Computed values

Ir2CoPtAl4 (space group Cmmm)
functional: r²SCAN+rVV10
DOS within ~0.2 eV of EF: 0.211 states/eV per atom
spin polarisation of the electronic states near the Fermi level: 41.58 %
largest on-site spin moment: 1.243 μB

NbMoAs4 (space group Cm, #8), +2.4% uniaxial strain along [010], other dimensions held
functional: r2SCAN
average nearest-neighbour interatomic distance: 2.608 Å
shortest Nb–neighbor distance in the first coordination shell: 2.677 Å
maximum distance from Nb to its first-shell neighbors: 3.458 Å

Ga6Al2TeSe7 (space group P3m1, #156), +1% biaxial strain in the (10-10) plane, other dimensions held
functional: LDA
effective mass of electrons: 0.12 m_0

Co2PtNiSi4 (space group Pm), +2.4% uniaxial strain along [010]
functional: SevenNet-l3i5 (machine-learned potential)
strain energy per atom: 1.013 meV/atom
longitudinal stress in uniaxial tension (+) or compression (−): 1.039 GPa

SrCuZnGe2 (space group I-4m2, #119), +1.5% biaxial strain in the (001) plane, other dimensions held
functional: PBE
DOS within ~0.2 eV of EF: 0.259 states/eV per atom
strain energy per atom: 3.951 meV/atom
mean in-plane stress (negative in compression): 2.041 GPa

Li2PdH4 (space group I4/mmm, #139)
functional: PET-OMAD-S (machine-learned potential)
bulk modulus K: 35 GPa

HfTi3Si4 (space group Pm, #6), +1.5% biaxial strain in the (001) plane
functional: PBE
lattice parameter a: 5.155 Å
lattice constant b: 3.736 Å
lattice parameter c: 6.559 Å
crystallographic density Dx: 5.711 g/cm3
average nearest-neighbour interatomic distance: 2.534 Å
shortest Ti–neighbor distance in the first coordination shell: 2.583 Å

InAl2N3 (space group P-3m1, #164)
functional: r2SCAN
calculated energy band gap: 1.89 eV

Ti2Nb3N5 (space group C2/m), +2% uniaxial strain along [100], other dimensions held
functional: r2SCAN
DOS within ~0.2 eV of EF: 0.415 states/eV per atom
strain energy per atom: 5.096 meV/atom
longitudinal stress in uniaxial tension (+) or compression (−): 8.462 GPa

B1 lanthanum antimonide
functional: PET-OMAD-S (machine-learned potential)
remark: without LO-TO splitting
highest Γ-point phonon frequency: 108 cm⁻¹

SbBN2 (space group R32, #155), at 12 GPa
functional: HSE06
calculated minimum direct energy gap: 0.401 eV

fcc copper
functional: PBE
average volume per atom: 12.1 Å^3/atom
experiment: volume = 11.49 Å³/atom (180 K, diffraction)